Simulation summary

[r2SCAN meta-GGA] Ga1 Mg1 Pt1 [F-43m]: D_calc = 8.65 g cm⁻³, energy relative to competing phases = 92 meV per atom, cohesive energy per atom = 4.10 eV/atom, density of states at the Fermi level = 0.42 per eV per atom
[r2SCAN+rVV10, averaged at 300 K] B2 Br4 Cd1 Dy3 F1 H8 O2 [P3]: average effective mass of holes = 2.74 m_0
[DFT-LDA] Ru1 Sc6 Te2 [P-62m], (11-20) face: surface energy γ = 1.1 J m⁻²
[r2SCAN+rVV10] Al1 I1 O3 Sr2 [P4/nmm]: magnetization M = 0.0 μB per atom
[DFT (PBEsol)] N5 Th4 Ti1 [Immm]: shear modulus = 102 GPa, elastic modulus = 260 GPa
[the study of a defect (r2SCAN+rVV10, against HSE06's band edges)] Al2 Ge1 Te1 [I-42d], H_{i} defect: defect formation energy at mid-gap under the most favorable growth conditions = 1.30 eV
[r2SCAN, harmonic] KTh2(AsO4)3 [C2/c], element: K: r2SCAN frequency of the lowest optical mode at Γ (negative values denote imaginary frequencies) = -27 cm-1, highest optical phonon frequency at the Gamma point calculated with r2SCAN without LO/TO splitting = 917 cm-1, DFT (r2SCAN) frequency of the lowest-lying period-doubling lattice mode (imaginary taken as negative) = -28 cm-1, softest unstable phonon frequency calculated with the r2SCAN functional (negative, or 0 if there is none) = -28 cm-1, maximum phonon frequency (r2SCAN) = 942 cm-1
[HSE06, with the vacuum from r2SCAN+rVV10] TlBi5B10O24 [Pc], (010) surface: hybrid-functional (HSE06) electron affinity at the most stable facet = 5.42 eV
[HSE06 hybrid DFT] Be3 Mg1 Se3 Te1 [Pmn2_1], carriers: holes: hole mass mh along the lowest-mass direction with the HSE06 hybrid functional = 0.41 m_0, HSE06 hole effective mass along the heaviest direction = 1.21 m_0, assured valence-band density of states effective mass at the HSE06 level = 0.58 m_0, hole Fermi surface complexity factor (HSE06) = 0.9, assured hole Fermi surface complexity factor (HSE06) = 0.9, HSE06 minimum direct VB1–VB2 splitting near the VBM = 0.11 eV
[r2SCAN+rVV10] Ba4 La1 Sb1 Se4 [I4/m]: D_calc = 5.21 g cm⁻³, energy relative to competing phases = 51 meV per atom, cohesive energy per atom = 4.84 eV/atom
[r2SCAN meta-GGA] Lu7ScHf6N14 [P1]: ΔEf = -2.0 eV/atom
[r2SCAN meta-GGA] Fe4 Ge1 Si1 Ti2 [P4/mmm]: D_calc = 7.58 g cm⁻³, cohesive energy per atom = 4.97 eV/atom
[r2SCAN+rVV10] TiO2(B) [C2/m], (001) surface: ionization energy = 7.2 eV; vs experiment: TiO2 (P42/mnm): ionisation energy 7.36 eV (single crystal, (001) face, photoelectron spectroscopy)
[r2SCAN meta-GGA] Co1 Ni1 Rh1 Zn1 [F-43m]: ΔEf = -0.1 eV/atom
[r2SCAN meta-GGA] K2UW2O10 [Pnma], (013) surface: surface energy γ = 0.4 J m⁻²
[r2SCAN meta-GGA] Hf2 In2 N2 Sc1 [P-3m1], treated as non-magnetic: K0 = 140 GPa
[rev-vdW-DF2] Al1 Cu1 Pt3 Sn3 Te4 [P1]: ΔEf = -0.4 eV/atom
[r2SCAN+rVV10] Ac2 Hf1 Mg1 Se6 [P2_1/c]: ΔEf = -2.0 eV/atom
[r2SCAN meta-GGA] Be2 Co3 Si1 [P-3m1]: calculated E_gap = 0.0 eV
[r2SCAN meta-GGA] Ru1 Te1 Th1 [F-43m], (110) face: ionization energy = 3.4 eV
[HSE06 hybrid DFT] Ru11TcO47Br [P1]: calculated E_gap = 2.8 eV
[r2SCAN+rVV10] copper disulphide [P-42_1m]: magnetization M = 0.0 μB per atom
[r2SCAN meta-GGA] Bi1 La1 O3 [C2/m]: cell volume per atom = 19 A^3/atom
[r2SCAN meta-GGA] N2 Na1 Nb1 [R-3m]: D_calc = 5.02 g cm⁻³, energy relative to competing phases = 12 meV per atom, cohesive energy per atom = 5.26 eV/atom